First-principles data

compound, space group, system, functional, result, expt.
Br4 Fe1 Rb1, P4/mmm, -, r2SCAN+rVV10, largest spin moment on one atom 3.786 μB, -
LiNi3F7, C2/c, -, r2SCAN meta-GGA, largest spin moment on one atom 1.760 μB, -
Eu3 Mn1 O9 Ta2, P-3m1, -, PBE+U, largest spin moment on one atom 6.740 μB, -
Mg1 O4 Tl1 V1, Pnma, -, r2SCAN meta-GGA, largest spin moment on one atom 0.000 μB, -
NiF2, P42/mnm, on the lattice of VF2, RPBE, largest spin moment on one atom 1.738 μB, "unstrained NiF2 (tetragonal, P42/mnm): ordered moment 2 μB (for Ni, 23 K)"
NiO (nickel oxide), R-3m, ε_biax = +3% in the (0001) plane, BLYP, largest spin moment on one atom 1.344 μB, "unstrained NiO (NaCl type, rhombohedrally distorted, R-3m): ordered moment 1.8 μB (for Ni)"
Cd1 Cl4 Mn1, -, "two-dimensional (2D) nanosheet, uniaxial strain of -2% in the sheet plane, transverse to the shortest primitive vector", HSE06 hybrid DFT, largest spin moment on one atom 4.568 μB, -
Ba4 O7 V2, P21/c, -, PBE+U, largest spin moment on one atom 1.830 μB, -
Ni4SiGeO8, F-43m, -4.5% biaxial strain in the (001) plane, mBJ, largest spin moment on one atom 1.771 μB, -
GdScO3, Pnma, -, WC, largest spin moment on one atom 6.906 μB, -
alpha-cobalt sulfate, -, under 1.5 GPa pressure, r2SCAN meta-GGA, largest spin moment on one atom 2.571 μB, "CoSO4 (CrVO4 type, Cmcm) at ambient pressure: ordered moment 3.3 μB (for Co)"
HfVO4, Cmmm, -, SCAN, largest spin moment on one atom 0.998 μB, -
As1 Li1 Mn1, P4/nmm, ε_biax = -0.5% in the (001) plane, GGA-PBEsol, "largest spin moment on one atom 3.321 μB; energy relative to the unstrained cell 0.377 meV/atom; mean in-plane stress, positive in tension -0.536 GPa", "unstrained As1 Li1 Mn1 (tetragonal, antiferromagnetic, P4/nmm): ordered moment 3.72 μB (for Mn, 1.6 K, neutron powder diffraction)"
BaEu2Rh4Ge16, I4/mmm, -, PBE+U, largest spin moment on one atom 6.730 μB, -
F6 V1 Zr1, I4/mmm, -, GGA-PBE, largest spin moment on one atom 2.627 μB, -
Li4 O12 Ti3 V2, P-3, -, PBE+U, largest spin moment on one atom 1.000 μB, -
In1 Ni5 Sr1, Pnma, -, GGA-PBE, largest spin moment on one atom 0.360 μB, -
Mn3Al4O6F6, I-43m, -, PBE+U, largest spin moment on one atom 4.620 μB, -
lambda-manganese dioxide, -, -, HSE06 hybrid DFT, largest spin moment on one atom 2.731 μB, "MnO2 (rutile, P42/mnm): ordered moment 2.34 μB (for Mn, neutron scattering)"
Ag1 Ce1 Cu1 Ge2, I-4m2, "under biaxial strain of +1% in the (001) plane, other dimensions fixed", GGA-PBEsol, largest spin moment on one atom 0.739 μB, -
Co1 Mn5 Sb9, P4/n, -, GGA-PBE, largest spin moment on one atom 3.330 μB, -
Cl2 Cu1 F1 V1, C2/m, under 6 GPa pressure, HSE06 hybrid DFT, largest spin moment on one atom 2.613 μB, -
Fe5 La3 O14 Sn1, P321, -, r2SCAN meta-GGA, largest spin moment on one atom 4.020 μB, -
Cr7 Mn1 O12, R-3, -, PBE+U, largest spin moment on one atom 4.570 μB, -